First-principles data

MgTiPd$_{2}$ in #225, lattice parameters set to MgHfPd$_{2}$ values by PBEsol+DMFT => largest lasting moment of a d shell in the paramagnet 0.521 μB, largest instantaneous moment of a d shell 1.734 μB, mass enhancement of the quasiparticles 1.357
SSeSn2Te2 in P3m1, trigonal by r²SCAN+D3(BJ) => lattice constant a 3.940 Å, lattice constant c 12.50 Å, density 5.963 g/cm³, mean distance to the nearest neighbour 2.775 Å, shortest distance from S to its first shell of neighbours 2.674 Å, longest distance from S to its first shell of neighbours 2.674 Å
YTl$_{2}$BiS$_{4}$ in #10 by DFT (r2SCAN) => lattice constant a 7.077 Å, lattice constant b 4.065 Å, lattice constant c 7.814 Å, density 6.464 g/cm³, mean distance to the nearest neighbour 2.890 Å, β of the conventional cell 107.4 °
AgTlTe in #62, under biaxial strain of +1.6% in the (001) plane by DFT (r2SCAN) => energy relative to the unstrained cell 1.275 meV/atom, mean in-plane stress, positive in tension 0.435 GPa
PtAg$_{2}$Cu in #65 by MS-PBEl => density of states within about 0.2 eV of the Fermi level 0.338 states/eV per atom, mean Fermi velocity 7.857 10⁵ m/s
CaMgTl$_{2}$Cl$_{6}$ in #148 by DFT-PBEsol => volume 26 Å³ per atom
ordered Cs$_{0.5}$Li$_{0.5}$I in #129 by r²SCAN+D4 => static permittivity 8
pyrite-type SiO$_{2}$, at 1.5 gigapascals by hybrid DFT (HSE06) (remark: without LO-TO splitting) => top optical phonon 847 cm⁻¹ [lab value: SiO2 (P42/mnm) at ambient pressure: highest zone-centre phonon = 966.2 cm⁻¹ (Raman)]
RbMgTlF$_{4}$ in #107, +2.4% (001) biaxial strain, out-of-plane dimension fixed by DFT (LDA) => theoretical smallest direct gap 4.092 eV
Ca$_{2}$MgSbBi in #36 by DFT (r2SCAN) => energy of formation -1.0 eV per atom
IrN$_{2}$ in #14, ε_[100] = +0.75%, uniaxial by GAM (remark: doubtful: the gap is so narrow that the bands may be crossed or inverted) => theoretical smallest direct gap 0.686 eV
Lu$_{3}$Pd$_{6}$AgAu$_{2}$ in #12 by DFT (r2SCAN) => volume 17 Å³ per atom